Computed values

Compound; Space group; Theory; Result; lab value
cubic Ba4Ag3Ge20; #223; DFT-r2SCAN; "longitudinal velocity of sound 4.01 km s⁻¹; transverse sound speed cT 2.12 km s⁻¹; T_Debye 244 K"; Debye temperature 240 K (type-I clathrate, diffraction, single-crystal XRD ADPs)
hexagonal Yb2Ni12P7; #174; DFT-PBE; "longitudinal velocity of sound 5.55 km s⁻¹; transverse sound speed cT 2.80 km s⁻¹; T_Debye 403 K"; -
tetragonal YNi2B2C; #139; LAK; "longitudinal velocity of sound 6.96 km s⁻¹; transverse sound speed cT 3.70 km s⁻¹; T_Debye 547 K"; Debye temperature 525 K (body-centred tetragonal borocarbide, single crystal, from elastic constants, resonant ultrasound spectroscopy)
V2AlC MAX phase; #194; AM05; "longitudinal velocity of sound 8.65 km s⁻¹; transverse sound speed cT 5.35 km s⁻¹; T_Debye 773 K"; longitudinal speed of sound 7.989 km/s (polycrystal, ultrasonic speeds of sound), transverse speed of sound 4.91 km/s (by ultrasonic pulse echo, on a polycrystal), Debye temperature 658 K (polycrystal, calorimetric, low-temperature heat capacity)
rock-salt EuO; -; DFT-r2SCAN; "longitudinal velocity of sound 4.72 km s⁻¹; transverse sound speed cT 2.74 km s⁻¹"; -
delta-HfN; -; DFT (LDA); "longitudinal velocity of sound 6.11 km s⁻¹; transverse sound speed cT 3.49 km s⁻¹; T_Debye 508 K"; Debye temperature 291 K (NaCl type, 298 K, diffraction, X-ray Debye-Waller factors)
tetragonal RuIn3; #136; BEEF-vdW; "longitudinal velocity of sound 4.17 km s⁻¹; transverse sound speed cT 2.41 km s⁻¹; T_Debye 276 K"; Debye temperature 258 K (single crystal, calorimetric, specific heat)
L21 Ni2NbSn; -; rVV10; "longitudinal velocity of sound 4.91 km s⁻¹; transverse sound speed cT 2.02 km s⁻¹; T_Debye 263 K"; Debye temperature 206 K (Heusler)
cubic MgNi3C; #221; revPBE+D3; "longitudinal velocity of sound 6.47 km s⁻¹; transverse sound speed cT 3.12 km s⁻¹; T_Debye 460 K"; Debye temperature 287 K (cubic antiperovskite, ceramic, calorimetric, specific heat at 8 T)
AlB2-type MgB2; #191; DFT (LDA); "longitudinal velocity of sound 10.9 km s⁻¹; transverse sound speed cT 6.80 km s⁻¹; T_Debye 1041 K"; Debye temperature 750 K (calorimetric, from zero-field background analysis, specific heat)
pyrite-type NiSe2; -; DFT (LDA); "longitudinal velocity of sound 5.13 km s⁻¹; transverse sound speed cT 2.70 km s⁻¹; T_Debye 356 K"; Debye temperature 297 K (calorimetric, near 0 K, from T^3 law)
α-Zr; #194; PBE+D3; "longitudinal velocity of sound 4.64 km s⁻¹; transverse sound speed cT 2.26 km s⁻¹; T_Debye 267 K"; longitudinal speed of sound 4650 m/s (hexagonal, 298 K), transverse speed of sound 2250 m/s (hexagonal, 298 K), Debye temperature 292 K (0 K, calorimetric, low-temperature limit)
CsCl-type CsBr; -; DFT-r2SCAN; "longitudinal velocity of sound 2.53 km s⁻¹; transverse sound speed cT 1.46 km s⁻¹"; longitudinal speed of sound 2.491 km/s (CsCl type, single crystal, 286 K, Hill average of single-crystal constants, ultrasonic pulse), transverse speed of sound 1.413 km/s (CsCl type, single crystal, 286 K, Hill average of single-crystal constants, ultrasonic pulse)
AlB2-type TaB2; P6/mmm; BLYP; "longitudinal velocity of sound 6.44 km s⁻¹; transverse sound speed cT 3.67 km s⁻¹; T_Debye 570 K"; Debye temperature 545 K
CrSb2; Pnnm; DFT-PBE; "longitudinal velocity of sound 4.32 km s⁻¹; transverse sound speed cT 2.55 km s⁻¹; T_Debye 293 K"; Debye temperature 281 K (orthorhombic marcasite, single crystal, calorimetric, heat capacity)
LaPd2As2; I4/mmm; AM05; "longitudinal velocity of sound 4.48 km s⁻¹; transverse sound speed cT 2.25 km s⁻¹; T_Debye 280 K"; Debye temperature 261 K (ThCr2Si2 type, collapsed tetragonal, calorimetric)
zinc-blende GaAs; -; PBE+D3; "longitudinal velocity of sound 4.87 km s⁻¹; transverse sound speed cT 2.84 km s⁻¹; T_Debye 328 K"; longitudinal speed of sound 5.15 km/s (acoustic velocity for backward Brillouin scattering), transverse speed of sound 3.35 km/s (single crystal, 300 K, piezoelectrically active shear mode), Debye temperature 344 K (cubic)
CaFe4Sb12 skutterudite; -; BLYP; "longitudinal velocity of sound 4.09 km s⁻¹; transverse sound speed cT 2.45 km s⁻¹; T_Debye 275 K"; -
face-centered cubic Rh; -; MS2; "longitudinal velocity of sound 6.48 km s⁻¹; transverse sound speed cT 3.72 km s⁻¹; T_Debye 514 K"; longitudinal speed of sound 6190 m/s, transverse speed of sound 3470 m/s, Debye temperature 480 K (compiled low-temperature limit)
cubic PtAs2; #205; SCAN; "longitudinal velocity of sound 5.28 km s⁻¹; transverse sound speed cT 3.11 km s⁻¹; T_Debye 391 K"; Debye temperature 325 K (approximate)
hexagonal GdAgGe; #189; DFT (LDA); "longitudinal velocity of sound 4.28 km s⁻¹; transverse sound speed cT 2.41 km s⁻¹; T_Debye 294 K"; -
monoclinic KLuW2O8; -; rVV10; "longitudinal velocity of sound 4.52 km s⁻¹; transverse sound speed cT 2.27 km s⁻¹; T_Debye 313 K"; Debye temperature 303 K (calorimetric, T^3 term of the low-temperature heat capacity)
orthorhombic Cs2CuCl4; #62; r2SCAN+D3; "longitudinal velocity of sound 2.58 km s⁻¹; transverse sound speed cT 1.28 km s⁻¹; T_Debye 132 K"; -
3C-SiC; F-43m; vdW-DF2; "longitudinal velocity of sound 12.0 km s⁻¹; transverse sound speed cT 7.84 km s⁻¹; T_Debye 1149 K"; "longitudinal speed of sound 11.2 km/s (cubic), Debye temperature 1200 K (3C); SiC (phase not stated): transverse speed of sound 7600 m/s (ceramic, 1.8% porosity)"
perovskite SmCrO3; -; revTPSS; "longitudinal velocity of sound 6.56 km s⁻¹; transverse sound speed cT 3.54 km s⁻¹; T_Debye 522 K"; -
CdCr2Se4 spinel; -; revTPSS; "longitudinal velocity of sound 4.28 km s⁻¹; transverse sound speed cT 2.08 km s⁻¹; T_Debye 245 K"; Debye temperature 360 K (spinel, 90 K)
fluorite-type CoSi2; -; BEEF-vdW; "longitudinal velocity of sound 7.30 km s⁻¹; transverse sound speed cT 3.63 km s⁻¹; T_Debye 513 K"; Debye temperature 510 K
half-Heusler ZrCoSb; -; BEEF-vdW; "longitudinal velocity of sound 5.44 km s⁻¹; transverse sound speed cT 3.11 km s⁻¹; T_Debye 384 K"; longitudinal speed of sound 5.623 km/s, transverse speed of sound 3.134 km/s (quoted via Li et al. 2015), Debye temperature 392 K (polycrystal, from elastic constants, from speeds of sound)
vulcanite CuTe; -; vdW-DF-cx; "longitudinal velocity of sound 2.89 km s⁻¹; transverse sound speed cT 1.65 km s⁻¹; T_Debye 192 K"; -
rock-salt EuS; -; LAK; "longitudinal velocity of sound 4.32 km s⁻¹; transverse sound speed cT 2.61 km s⁻¹; T_Debye 285 K"; Debye temperature 204 K (calorimetric, specific heat)
galena (PbS); #225; RPBE; "longitudinal velocity of sound 3.47 km s⁻¹; transverse sound speed cT 2.00 km s⁻¹; T_Debye 213 K"; longitudinal speed of sound 3460 m/s (NaCl type), transverse speed of sound 1910 m/s, or 1.91 km/s (NaCl type), Debye temperature 229 K (from elastic constants)
marcasite-type RuSb2; #58; DFT (LDA); "longitudinal velocity of sound 5.25 km s⁻¹; transverse sound speed cT 3.08 km s⁻¹; T_Debye 367 K"; Debye temperature 359 K (single crystal, calorimetric, specific heat)